compound	symmetry	system	method	volume per atom [Å³/atom]	lab value
HgS	No. 36	-	Stillinger-Weber (force field)	25.1	HgS (F-43m): volume = 25.05 Å³/atom (diffraction)
WRuSi	No. 216	-	DFT (r2SCAN)	16.1	-
zinc-blende GaSb	F-43m	+0.75% biaxial strain in the (110) plane	DFT (PBEsol)	28.8	-
B2 RuAl	No. 221	under 5 GPa pressure	WC	13.1	RuAl (Pm-3m) at ambient pressure: volume = 13.39 Å³/atom (diffraction)
B2 VRu	-	-	DFT (r2SCAN)	13.4	volume = 13.37 Å³/atom (diffraction)
Zn3CdTe4	No. 215	-	DFT (PBEsol)	29.5	-
wurtzite CdSe	No. 186	under 1.5 GPa pressure	DFT (PBE)	29.1	CdSe (P63mc) at ambient pressure: volume = 28.05 Å³/atom (diffraction)
CuAu-type InGaP2	-	under biaxial strain of -1% in the (001) plane	rSCAN	22.6	-
TiGeSb	No. 129	-	DFT (r2SCAN)	18.8	volume = 18.76 Å³/atom (295 K, diffraction)
LiCu2Zn	Fm-3m	-	DFT (LDA)	11.5	-
2H-SiC	P63mc	-0.8% biaxial strain in the (11-20) plane	DFT (PBEsol)	10.2	unstrained SiC (P63mc): volume = 10.34 Å³/atom (diffraction)
3C-Ag	-	-	DFT (r2SCAN)	17.3	volume = 16.87 Å³/atom (diffraction)
CsCl-type CaHg	Pm-3m	-	DFT (PBEsol)	25.7	-
Si2GeSn	No. 115	-	DFT (r2SCAN)	24.2	-
zircon-type LuPO4	No. 141	-	DFT (PBE)	11.9	volume = 11.44 Å³/atom (298 K, diffraction)
wurtzite BeO	-	under 12 GPa pressure	DFT (LDA)	6.3	BeO (P63mc) at ambient pressure: volume = 6.90 Å³/atom (diffraction)
rock salt NbC	No. 225	-	DFT (LDA)	10.8	volume = 11.16 Å³/atom (diffraction)
HfZr2TiN4	No. 119	-	SevenNet-l3i5 (machine-learned potential)	11.5	-
NaYSe2	No. 166	-	DFT (PBE)	26.0	-
InScN2	No. 160	-	DFT (LDA)	14.5	-
BaCO3	No. 160	-	MACE-MPA-0 (machine-learned potential)	16.1	BaCO3 (Pnma): volume = 15.22 Å³/atom (diffraction)
alpha-GeTe	No. 160	under biaxial strain of -3% in the (0001) plane	DFT (PBE)	27.4	unstrained GeTe (Fm-3m): volume = 27.27 Å³/atom (diffraction)
ZnSiN2	No. 160	under biaxial strain of -4.5% in the (0001) plane	DFT (PBEsol)	9.7	-
NaCl-type SrS	-	-	DFT (PBE)	28.2	volume = 27.27 Å³/atom (diffraction)